When Fe6 Ge6 Ti1 in #191 is calculated with DFT (r2SCAN), the cell volume per atom is 13.6 Å^3/atom. Experimentally, Fe6 Ge6 Ti1 (P6/mmm) has a volume of 13.37 Å³/atom (diffraction). When Co2TiGa in P4/mmm is calculated with DFT (r2SCAN), the L* value is 79, the CIELAB a* is -4, the CIELAB yellow-blue coordinate b* is 0.00 and the chroma C* is 4. When Ba2RuPtGa6 in R-3m is calculated with DFT (r2SCAN), the 4s-projected electron count per Ga site in the occupied bands is 1.2, the barycentre of the filled part of the Ga 4s band referenced to the Fermi energy is -6.53 eV, the 4p-projected electron count per Ga site in the occupied bands is 2.2 and the barycentre of the filled part of the Ga 4p band referenced to the Fermi energy is -3.19 eV. When C$_6$H$_{12}$O$_6$ in #2 is calculated with r2SCAN+rVV10, the energy above the convex hull is 187 meV/atom, the crystal binding energy relative to isolated atoms is 4.42 eV/atom and the mass per unit volume is 1.66 g/cm3.